crystal & symmetry & method & isotropic modulus of rigidity [GPa] & isotropic modulus of elasticity E [GPa] & ν_iso & C11 [GPa] & C12 [GPa] & C13 [GPa] & measured \\
\hline
Fe3Si & Fm-3m & revPBE+D3 & 116 & 297 & 0.280 & 311 & 182 & 182 & shear modulus 88 GPa (experimental value quoted from Rausch and Kayser), Young's modulus 200 GPa (polycrystal, 293 K, flexural resonance), C11 232 GPa (single crystal, 293 K, ultrasonic), C12 156 GPa (single crystal, 293 K, ultrasonic) \\
tiemannite (mercury selenide) & - & PBE0 & 16.3 & 44.3 & 0.356 & 63.2 & 45.2 & 45.2 & shear modulus 14.8 GPa (isotropic average of measured elastic constants), Poisson's ratio 0.361 (isotropic average of measured elastic constants), C11 61 GPa (300 K), C12 43.07 GPa (300 K, 10 MHz ultrasonic pulse-echo) \\
body-centered cubic barium & - & DFT-LDA & 6.54 & 16.1 & 0.235 & 13.6 & 8.5 & 8.5 & shear modulus 5 GPa, Young's modulus 12.4 GPa (BCC, 298 K), Poisson's ratio 0.276 (bcc (A2)), C11 12.6 GPa (single crystal), C12 8 GPa (single crystal) \\
spinel-type potassium tetracyanocadmate & - & SCAN & 3.26 & 9.22 & 0.412 & 23.5 & 14.6 & 14.6 & - \\
rhombohedral boron carbide & - & vdW-DF3-opt2 & 175 & 418 & 0.197 & 501 & 119 & 77.0 & shear modulus 185 GPa (rhombohedral), Young's modulus 445 GPa (298 K, average of two sources), Poisson's ratio 0.207 (B4C type) \\
alpha-Zr & P63/mmc & SCAN & 38.0 & 101 & 0.323 & 151 & 62.6 & 66.1 & shear modulus 36.8 GPa, Young's modulus 96 GPa (hcp), Poisson's ratio 0.34 (alpha, hcp), C11 144 GPa (hexagonal, single crystal, 298 K), C12 72.8 GPa (hcp, single crystal, 298 K), C13 67 GPa (hexagonal, single crystal, 298 K) \\
PrRu4P12 & Im-3 & HSE06+D3 & 121 & 302 & 0.251 & 359 & 124 & 124 & - \\
HfGeO4 & I41/a & vdW-DF-cx & 99.0 & 260 & 0.315 & 429 & 178 & 142 & - \\
EuO & Fm-3m & r²SCAN+D3 & 67.3 & 167 & 0.243 & 228 & 48.7 & 48.7 & C11 192 GPa (single crystal, 78 K, ultrasonic velocities), C12 42 GPa (ultrasonic velocity) \\
rock salt cerium monosulfide & - & r²SCAN+D3 & 46.3 & 116 & 0.251 & 208 & 12.3 & 12.3 & - \\
hexagonal tantalum diboride & - & vdW-DF2 & 150 & 380 & 0.266 & 538 & 119 & 216 & shear modulus 228 GPa (powder), Young's modulus 551 GPa \\
calcite-type cadmium carbonate & - & r²SCANh & 36.9 & 99.4 & 0.348 & 198 & 102 & 83.1 & - \\
silver & #225 & LAK & 20.4 & 55.6 & 0.360 & 81.3 & 58.8 & 58.8 & shear modulus 30.3 GPa (293 K, isotropic aggregate), Young's modulus 83 GPa (bulk reference value), Poisson's ratio 0.37 (fcc, annealed), C11 120 GPa (fcc, single crystal, 298 K), C12 93 GPa (cubic, single crystal, 298 K, adiabatic) \\
magnesium silicide & #225 & DFT (PBEsol) & 46.8 & 110 & 0.174 & 119 & 24.6 & 24.6 & shear modulus 47.6 GPa (single crystal, isotropic average of measured single-crystal elastic constants), Young's modulus 110 GPa (resonant ultrasound), Poisson's ratio 0.18, C11 121 GPa (single crystal, 298 K, adiabatic), C12 22 GPa \\
fcc gold & - & r2SCAN meta-GGA & 18.5 & 53.5 & 0.442 & 169 & 147 & 147 & shear modulus 27 GPa (fcc), Young's modulus 79 GPa (fcc), Poisson's ratio 0.44 (annealed), C11 196 GPa (single crystal), C12 163.1 GPa (fcc, 298 K) \\
IrAs3 & Im-3 & vdW-DF-cx & 88.9 & 220 & 0.239 & 272 & 75.3 & 75.3 & - \\